formula; space group; system; measured; functional; remark; result
orthorhombic Al1 Ir3 Mn3 Ta3 Tl2; Imm2; -; -; DFT (PBEsol); -; "density of electronic states g(E) within roughly 0.4 eV on either side of the Fermi level 0.563 states/eV per atom; maximum zone-centre vibrational frequency of the computational cell 333.1 cm^-1; enthalpy of mixing ΔH_mix from the F4̄3m end members TaMnIrAl and TaMnIrTl -2.091 meV per atom"
orthorhombic As1 Ba1 Sb1; Amm2; -; -; r2SCAN meta-GGA; -; formation enthalpy -0.9 eV per atom
monoclinic RbCN; -; -; -; GW (G0W0 from r²SCAN); -; calculated energy band gap 9.2 eV
tetragonal Br2 Cl4 Cs2 Pb1; I4/mmm; -; -; PET-MAD-S 1.6 (machine-learned potential); -; min. optical phonon freq. at Γ (imag. as negative) 23.94 cm^-1
cubic Bi1 Ir1 Te1; P2₁3; -; -; DSH; -; calculated energy band gap 0.9 eV
orthorhombic Mo1 Ti2; Cmcm; -; -; SCAN; -; density of electronic states g(E) within roughly 0.2 eV on either side of the Fermi level 1.207 states/eV per atom
V2Mn3Al; P4/mmm; -; -; DFT (PBEsol); -; bulk elastic modulus 213 GPa
Nb6IrNi; Pm-3; -; -; MACE-MPA-0 (machine-learned potential); -; "polycrystalline P-wave velocity 5.628 km s⁻¹; vt (polycrystal) 2.895 km s⁻¹; Debye temperature from elastic constants 376.2 K"
hexagonal Lu1 Na1 O2; P6₃/mmc; -1% uniaxial strain along [1-100]; -; HSE06 hybrid DFT; -; calculated energy band gap 5.3 eV
monoclinic In1 N2 Sc1; Cm; -; -; DFT (PBEsol); doubtful; hole effective mass (harmonic mean over directions) 0.631 m0
rock salt TaC; Fm3̄m; -; -; DFT-LDA; -; "density of electronic states g(E) within roughly 0.2 eV on either side of the Fermi level 0.305 states/eV per atom; ⟨vF⟩ 9.668 10⁵ m/s"
tetragonal Mo2 Ru1; P4/mmm; -; -; DFT (PBEsol); -; ρλ along the c-axis 6.485 10⁻¹⁶ Ω m²
zinc blende ZnS; -; -2% biaxial strain in the (110) plane; unstrained ZnS (F-43m): volume = 19.84 Å³/atom (diffraction); r2SCAN meta-GGA; -; volume 19 Å³/atom
cubic Cu1 V7; Im3̄m; -; -; HSE06 hybrid DFT; -; calculated energy band gap 0.0 eV
orthorhombic Ag1 Se2 Y1; P2₁2₁2₁; -; -; r2SCAN meta-GGA; without LO-TO splitting; maximum zone-center phonon frequency (no LO-TO splitting) 226 cm^-1
tetragonal Ge1 Mg1 N2; I4̄2d; -; -; r²SCAN+D3(BJ)-ATM; -; "min. optical phonon freq. at Γ (imag. as negative) 259.0 cm^-1; relative permittivity εr (electronic contribution, averaged over directions) 4.707; isotropically averaged refractive index n(λ → ∞) 2.170; optical birefringence (extraordinary minus ordinary) 0.080"